MgBe<sub>5</sub>S<sub>2</sub>Te<sub>4</sub> [P3m1, no. 156]
functional: DFT-HSE06
a: 3.888 Å
lattice parameter c: 19.37 Å
crystallographic density D<sub>x</sub>: 4.215 g/cc
⟨d<sub>NN</sub>⟩: 2.309 Å
d<sub>min</sub>(Te–first shell): 2.398 Å
d<sub>max</sub> from Te to its first coordination shell: 2.646 Å

TiSe [P63/mmc], -0.5% uniaxial strain along [0001]
functional: DFT-PBEsol
a: 3.364 Å
lattice parameter c: 6.727 Å
crystallographic density D<sub>x</sub>: 6.389 g/cc
⟨d<sub>NN</sub>⟩: 2.569 Å
d<sub>min</sub>(Se–first shell): 2.569 Å
d<sub>max</sub> from Se to its first coordination shell: 2.569 Å
measured: unstrained TiSe (NiAs type, P63/mmc): a = 3.566, c = 6.232 Å

CsK<sub>3</sub>H<sub>4</sub> [I4/mmm, no. 139], +0.8% (001) biaxial strain
functional: DFT-r2SCAN
a: 5.964 Å
lattice parameter c: 11.64 Å
crystallographic density D<sub>x</sub>: 2.040 g/cc
⟨d<sub>NN</sub>⟩: 2.845 Å
d<sub>min</sub>(Cs–first shell): 2.982 Å
d<sub>max</sub> from Cs to its first coordination shell: 3.105 Å

In4SiGeS2Te4 [Amm2], at 1.5 GPa
functional: DFT-PBEsol
a: 5.856 Å
unit-cell parameter b: 5.844 Å
lattice parameter c: 17.42 Å
crystallographic density D<sub>x</sub>: 6.321 g/cc
⟨d<sub>NN</sub>⟩: 2.737 Å
d<sub>min</sub>(Si–first shell): 2.335 Å

RhNa₂CsCl₆ [R3̄], at 6 gigapascals
functional: DFT-HSE06
a: 6.249 Å
lattice parameter c: 20.94 Å
crystallographic density D<sub>x</sub>: 3.479 g/cc
⟨d<sub>NN</sub>⟩: 2.463 Å

Zr3Ni [P4/mmm]
functional: DFT-PBEsol
a: 3.188 Å
lattice parameter c: 7.440 Å
crystallographic density D<sub>x</sub>: 7.297 g/cc
⟨d<sub>NN</sub>⟩: 2.842 Å

CaCuTeF [P4/nmm, no. 129], +1.5% (001) biaxial strain
functional: DFT-HSE06
a: 4.146 Å
lattice parameter c: 9.025 Å
crystallographic density D<sub>x</sub>: 5.357 g/cc
⟨d<sub>NN</sub>⟩: 2.535 Å
d<sub>min</sub>(Te–first shell): 2.668 Å
d<sub>max</sub> from Te to its first coordination shell: 2.668 Å

Co<sub>3</sub>CuAl<sub>2</sub> [P4mm, no. 99], +1.5% (001) biaxial strain
functional: DFT-PBEsol
a: 2.833 Å
lattice parameter c: 8.567 Å
crystallographic density D<sub>x</sub>: 7.108 g/cc
⟨d<sub>NN</sub>⟩: 2.433 Å
d<sub>min</sub>(Cu–first shell): 2.477 Å
d<sub>max</sub> from Cu to its first coordination shell: 2.940 Å

GeS2 [I-42d]
functional: DFT-r2SCAN
a: 5.659 Å
lattice parameter c: 9.031 Å
crystallographic density D<sub>x</sub>: 3.140 g/cc
⟨d<sub>NN</sub>⟩: 2.227 Å
d<sub>min</sub>(Ge–first shell): 2.227 Å
d<sub>max</sub> from Ge to its first coordination shell: 2.227 Å
measured: a = 5.48, c = 9.14 Å (II); GeS2 (orthorhombic, Fdd2): density = 3.01 g/cm³ (298 K)

VRu2Zn [Fm-3m], at 10 GPa
functional: DFT-r2SCAN
a: 5.889 Å
crystallographic density D<sub>x</sub>: 10.36 g/cc
⟨d<sub>NN</sub>⟩: 2.550 Å

A15 Mo<sub>3</sub>Ge [Pm-3n, no. 223]
functional: DFT-r2SCAN
a: 4.938 Å
crystallographic density D<sub>x</sub>: 9.940 g/cc
⟨d<sub>NN</sub>⟩: 2.542 Å
Ge–neighbour distance averaged over the 12 closest atoms: 2.761 Å
measured: a = 4.933 Å (polycrystal), density = 9.7 g/cm³ (cubic)

MgCaO2 [R3m], at 4 GPa
functional: DFT-r2SCAN
a: 3.391 Å
lattice parameter c: 17.06 Å
crystallographic density D<sub>x</sub>: 2.827 g/cc
⟨d<sub>NN</sub>⟩: 2.017 Å
average of the 4 shortest interatomic distances from the Ca site: 2.174 Å

NbRh [P2/m, no. 10]
functional: DFT-r2SCAN
a: 4.868 Å
unit-cell parameter b: 2.839 Å
lattice parameter c: 7.024 Å
crystallographic density D<sub>x</sub>: 10.37 g/cc
⟨d<sub>NN</sub>⟩: 2.739 Å
angle β between the conventional lattice vectors a and c: 104.3 degrees

Zr<sub>4</sub>CdGa [I422, no. 97], uniaxially strained by +2% along [110]
functional: DFT-r2SCAN
a: 7.018 Å
lattice parameter c: 5.250 Å
crystallographic density D<sub>x</sub>: 7.026 g/cc
⟨d<sub>NN</sub>⟩: 2.852 Å
d<sub>min</sub>(Ga–first shell): 2.625 Å
d<sub>max</sub> from Ga to its first coordination shell: 2.991 Å

aluminium niobate [I4<sub>1</sub>md, no. 109]
functional: DFT-HSE06
a: 6.457 Å
lattice parameter c: 5.894 Å
crystallographic density D<sub>x</sub>: 4.970 g/cc
⟨d<sub>NN</sub>⟩: 1.888 Å
d<sub>min</sub>(Nb–first shell): 1.902 Å
d<sub>max</sub> from Nb to its first coordination shell: 2.050 Å

CaMg<sub>2</sub>P<sub>2</sub> [P-3m1, no. 164], uniaxially strained by -3.6% along [0001]
functional: DFT-r2SCAN
a: 4.257 Å
lattice parameter c: 6.701 Å
crystallographic density D<sub>x</sub>: 2.378 g/cc
⟨d<sub>NN</sub>⟩: 2.651 Å
d<sub>min</sub>(Ca–first shell): 2.979 Å
d<sub>max</sub> from Ca to its first coordination shell: 2.979 Å